Computed values

PBEsol predicts that In3GaP4 (space group P-43m) has a hole mass (harmonic mean over directions) of 0.146 m_e.

PBE predicts that a sheet of MoSSe (-0.8% uniaxial strain in its plane, at right angles to a shortest lattice vector) (remark: doubtful) has an ionization potential of 6.03 eV.

PBEsol gives Li2TaAsO6 (space group R3) a calculated band gap of 2.84 eV.

mBJ predicts that Li2NiW2O8 (space group P-1) (+2% isotropic strain within the (010) plane) has a net moment of 0.15 μB per atom.

MACE-MPA-0 (machine-learned potential) predicts that TiGaP (space group P-62m) (remark: without LO-TO splitting) has a top optical phonon of 414 cm⁻¹.

r2SCAN predicts that HfCo6Ge4Si2 (space group P-6m2) (-2% isotropic strain within the (11-20) plane) has a lattice constant a of 4.903 Å, a lattice constant c of 7.431 Å, a density of 9.278 g/cm³, a mean distance to the nearest neighbour of 2.348 Å, a shortest distance from Si to its first shell of neighbours of 2.309 Å and a longest distance from Si to its first shell of neighbours of 2.344 Å.

PBE0 gives CdZnTe2 (space group R3m) a calculated smallest direct gap of 2.411 eV.

SevenNet-l3i5 (machine-learned potential) predicts that TaNbC2 (space group P4/mmm) (-1.5% isotropic strain within the (110) plane) has a volume of 11.1 Å³ per atom.

PBE predicts that a sheet of PTeSbSe2 (remark: doubtful) has an ionization potential of 4.73 eV.

PBEsol predicts that GaAl2P2N (space group Imm2) has a lowest optical phonon at the zone centre (negative if imaginary) of 105.1 cm⁻¹.

PBE gives RbSmNiTe3 (space group Cmcm) a volume of 34.7 Å³ per atom.

PBEsol gives Ti2NbVN4 (space group Pmmm) a density of states within about 0.2 eV of the Fermi level of 0.548 states/eV per atom.

r2SCAN gives MnFe3Pd2Pt2 (space group P4mm) a calculated band gap of 0.00 eV.

PBEsol predicts that CdSO4 (space group I-4) has a lowest optical phonon at the zone centre (negative if imaginary) of 69.65 cm⁻¹, a mean electronic relative permittivity of 2.399, a long-wavelength refractive index (mean over directions) of 1.549 and a birefringence (extraordinary less ordinary index) of 0.010.

PBEsol gives AgCu3Au2Sn2 (space group Amm2) a volume of 16.4 Å³ per atom.

GW (G0W0 from PBE) predicts that K2ClBr (space group R-3m) (+0.5% isotropic strain within the (0001) plane) has a calculated band gap of 7.29 eV.

r2SCAN gives HfOsSi (space group P-62m) (+1.2% uniaxial strain along [11-20]) a volume of 15.7 Å³ per atom.

r2SCAN gives AlBNP (space group P3m1) (-3% isotropic strain within the (0001) plane) a mean electron mass of 0.41 electron masses.

LDA gives Se (space group P3121) (-1% isotropic strain within the (0001) plane) a volume of 22.6 Å³ per atom. In experiments on unstrained Se (P3121), the volume is 27.26 Å³/atom (diffraction).

WC gives YHg (space group Fm-3m) an energy of formation of -0.34 eV per atom.

PBE predicts that SiO2 (space group P1) has a volume of 17.5 Å³ per atom. Experiment gives SiO2 (P1) a volume of 14.74 Å³/atom (diffraction).

LDA gives a two-dimensional structure of SnSSe (remark: doubtful) an ionization potential of 6.44 eV.

PBE gives IrCo4Al7 (space group Pmmm) (+1% biaxial strain in the (001) plane) a density of states within about 0.4 eV of the Fermi level of 0.644 states/eV per atom, an energy relative to the unstrained cell of 3.210 meV/atom and a mean in-plane stress, positive in tension of 3.476 GPa.

PW91 gives beta-brass (ZnCu) (space group Pm-3m) a density of states within about 0.2 eV of the Fermi level of 0.244 states/eV per atom, a mean Fermi velocity of 13.06 10⁵ m/s, a shear modulus (Hill average) of 40.92 GPa and a Young's modulus (Hill average) of 110.0 GPa. As measured, it has a shear modulus of 36.9 GPa (298 K, Hill average of single-crystal elastic constants, ultrasonic). As measured, ZnCu (bcc) has a Young's modulus of 98.067 GPa (polycrystal).

PBEsol gives Ca2TiSnO6 (space group Pmm2) an energy of formation of -2.68 eV per atom.

PBE predicts that ScCuOSe (space group Pmm2) has a volume of 16.4 Å³ per atom.

PBEsol gives a two-dimensional structure of Bi2SSeTe (+0.75% in-plane biaxial strain) a calculated band gap of 1.17 eV.

r2SCAN gives Ag3CuIn8 (space group C222) a lattice constant a of 5.584 Å, a lattice constant b of 9.530 Å, a lattice constant c of 9.786 Å, a density of 8.327 g/cm³, a mean distance to the nearest neighbour of 2.860 Å and a shortest distance from Cu to its first shell of neighbours of 2.792 Å.

PET-OMat-S (machine-learned potential) predicts that γ-P3N5 (+1.2% isotropic strain within the (001) plane) has a volume of 9.8 Å³ per atom. When unstrained P3N5 (Imm2) is measured, the volume is 9.25 Å³/atom (diffraction).

PBE+D3(BJ) predicts that MoReSe4 (space group P-6m2) has a density of 8.492 g/cm³, a mean distance to the nearest neighbour of 2.527 Å, a lattice constant a of 3.272 Å, a lattice constant c of 12.61 Å and a mean distance from the Mo site to its 6 nearest neighbours of 2.529 Å.

optB88-vdW gives Heusler LiAg2Sn (space group Fm-3m) a volume of 18.6 Å³ per atom. In experiments on it, the volume is 17.90 Å³/atom (293 K, diffraction).

PBE gives Cu2Al2Se3Te (space group C2) (+1.6% uniaxial strain along [100], other dimensions held) a mean distance to the nearest neighbour of 2.473 Å, a shortest distance from Al to its first shell of neighbours of 2.452 Å and a longest distance from Al to its first shell of neighbours of 2.634 Å.